| crystal | symmetry | case | theory | remark | result | observed |
|---|---|---|---|---|---|---|
| L12 PtAu3 | Pm-3m | - | DFT-r2SCAN | doubtful | mean Fermi velocity 7.396 10⁵ m/s | - |
| Li₄Si₂PN₃ | Amm2 | - | DFT-r2SCAN | - | hole mass (harmonic mean over directions) 0.899 m_e | - |
| Hf5Zr | P-6m2 | (11-20) surface, 9.5 Å film | DFT-PBEsol | - | work function 3.23 eV | - |
| TiSnSSe3 | Pm | - | PBE+D3(BJ) | - | lowest optical phonon at the zone centre (negative if imaginary) 51.59 cm⁻¹ | - |
| BeZn₃O₄ | Cm | - | DFT-PBE | - | formation energy -1.68 eV per atom | - |
| HfZrCN | R3m | (11-20) surface, 4.9 Å film | DFT-PBE | - | work function 3.35 eV | - |
| ScBS₂O | Cc | - | DFT-PBE | - | hole mass (harmonic mean over directions) 1.588 m_e; shear modulus (Hill average) 43.57 GPa; Young's modulus (Hill average) 111.3 GPa; highest zone-centre vibration of the computed cell 1205 cm⁻¹; Poisson's ratio (Hill average) 0.278; longitudinal speed of sound in a polycrystal 6.874 km/s | - |
| ZnSnO₃ (100) | C2/m | 18.9-Å-thick slab | DFT-PBE | - | calculated smallest direct gap 0.659 eV | bulk ZnSnO3 (R-3): optical gap = 3.7 eV (at an unstated temperature, by optical absorption) |
| NaI | Fm-3m | (110) surface, 9.0 Å film | DFT-PBE | doubtful: it includes the strain energy of another functional's geometry | surface energy 0.18 J/m² | - |
| Cd3ZnTe2Se2 | Cmm2 | - | DFT-PBE | - | mean distance from Se to its 4 nearest neighbours 2.667 Å | - |
| Ti2CrN3 | P-3m1 | W substituting for Ti, 25% W | DFT-PBE | - | lattice constant a 2.992 Å; lattice constant c 7.317 Å; mean distance from the doped site to its 6 nearest neighbours 2.175 Å; change in volume per atom 1.394 % | - |
| LaCuOSe (100) | P4/nmm | 4.0-Å-thick slab | DFT-PBEsol | - | calculated smallest direct gap 1.119 eV | bulk LaCuOSe (ZrCuSiAs type, P4/nmm): band gap = 2.8 eV |
| HfV₂TiO₈ | Cmm2 | - | DFT-PBE | - | formation energy -2.71 eV per atom | - |
| Cd₂HgSeTe₂ (11-20) | P3m1 | 9.0-Å-thick slab | HSEsol | - | ionization potential 5.79 eV | - |
| CdZnSe₂ | P3m1 | neutral V_Se (next to 4 Cd), 32-atom host supercell | HSE06@PBE | - | calculated widest gap near the Fermi level 1.973 eV; calculated gap between filled and empty levels 1.973 eV | undoped CdZnSe2 (alloy, F-43m): band gap = 2.1 eV (experimental value quoted from Adachi's 2009 compilation) |
| SnSb (100) | Pmna | 12.0-Å-thick slab | PBE+D3 | doubtful: it includes the strain energy of another functional's geometry | surface energy 0.51 J/m² | - |